Within r2SCAN, MoIr2Al (space group P4/mmm) is found to have an atomic volume of 14 A^3/atom. ordered SrSe0.5Te0.5 (space group P4/nmm) was studied in SevenNet-0 (machine-learned potential), where its atomic volume equals 39 A^3/atom. Ga2SiO5 (space group Pnnm) was studied in SevenNet-0 (machine-learned potential), where its atomic volume equals 12 A^3/atom. Within r2SCAN+SOC, HfZrCN (space group R3m) is found to have an atomic volume of 12 A^3/atom. Within HSE12s, NaLaHf2O6 (space group R3) is found to have an atomic volume of 13 A^3/atom. Within HSEsol, Co3ZnC (space group Pm-3m) (remark: doubtful) is found to have an atomic volume of 10 A^3/atom. CsLiZnO2 (space group P3m1) was studied in WC, where its atomic volume equals 15 A^3/atom. Within HISS, BaSb2O6 (space group Pbam) is found to have an atomic volume of 13 A^3/atom. As measured, BaSb2O6 (P-31m) has a volume of 15.59 Å³/atom (294 K, diffraction). ordered Ge0.5Si0.5C (space group P-6m2) was studied in GFN1-xTB (tight binding) (remark: doubtful: it relaxed to a cell whose proportions differ from the given one's by over 8%), where its atomic volume equals 18 A^3/atom. Within SevenNet-l3i5 (machine-learned potential), Ta3Au2 (space group I4/mmm) is found to have an atomic volume of 18 A^3/atom. Ag2HgHfSTe3 (space group Cm) was studied in r2SCAN, where its atomic volume equals 31 A^3/atom. ordered In0.5Al0.5N (space group P3m1) was studied in ωB97X, where its atomic volume equals 13 A^3/atom. Within r2SCAN, BaPbTe2 (space group R3m) is found to have an atomic volume of 39 A^3/atom. Rb2PdF5 (space group P4/mmm) ((100)-plane biaxial strain: +2.4%) was studied in rev-vdW-DF2, where its atomic volume equals 20 A^3/atom. α-NaAlO2 (space group R-3m) was studied in r2SCAN, where its atomic volume equals 9 A^3/atom. Within LDA, CaPtSiN (space group P4/nmm) is found to have an atomic volume of 15 A^3/atom.